Q: What does r²SCAN+rVV10 give for Co2GeNSr (space group Cmcm)?
A: The volume is 14.2 Å³ per atom.

Task: estimate the r²SCAN result for Ag6Mg8Sn (space group R-3).
Answer: volume 21.0 Å³ per atom

Task: estimate the HSE06 result for BaCoLa2O12SrTe2 (space group R3).
Answer: volume 13.5 Å³ per atom

Q: What does r²SCAN give for ordered Ta0.5Nb0.5Co2 (space group Cmc2_1) (remark: doubtful)?
A: The volume is 13.0 Å³ per atom.

Q: What does r²SCAN+D3(BJ) give for ZrPt4S5Se5 (space group Cm)?
A: The volume is 21.1 Å³ per atom.

Task: estimate the PBEsol result for CdGeO3 (cadmium metagermanate) (space group R-3c).
Answer: volume 10.4 Å³ per atom
As measured, CdGeO3 (C2/c) has a volume of 12.98 Å³/atom (diffraction).

Q: What does r²SCAN give for TiNbAu8 (space group P4/m)?
A: The volume is 17.2 Å³ per atom.

Task: estimate the MS-B86bl result for C2CsO2Rb (space group Cmcm).
Answer: volume 22.0 Å³ per atom